Simulation summary

- L10 AuCu (P4/mmm): DFT-r2SCAN volume 15 Å³ per atom; vs experimental value: volume = 14.39 Å³/atom (diffraction)
- rock-salt NaF (Fm-3m): PET-OMAD-S (machine-learned potential) volume 13 Å³ per atom; vs experimental value: volume = 12.44 Å³/atom (303 K, diffraction)
- zincblende gallium antimonide (#216): PET-MAD-S 1.6 (machine-learned potential) volume 29 Å³ per atom
- rocksalt magnesium selenide: LAK volume 21 Å³ per atom
- AlBP2 (#160), -0.8% [0001] uniaxial strain: PET-MAD-S 1.6 (machine-learned potential) volume 16 Å³ per atom
- delta-titanium hydride: DFT-PBEsol volume 7 Å³ per atom; vs experimental value: volume = 7.42 Å³/atom (diffraction)
- calcite-type GaBO3 (R-3c): DFT (LDA) volume 8 Å³ per atom; vs experimental value: volume = 8.53 Å³/atom (100 K, diffraction)
- hcp thallium, 2 GPa: DFT-r2SCAN volume 29 Å³ per atom; vs experimental value: Tl (P63/mmc) at ambient pressure: volume = 28.57 Å³/atom (297 K, diffraction)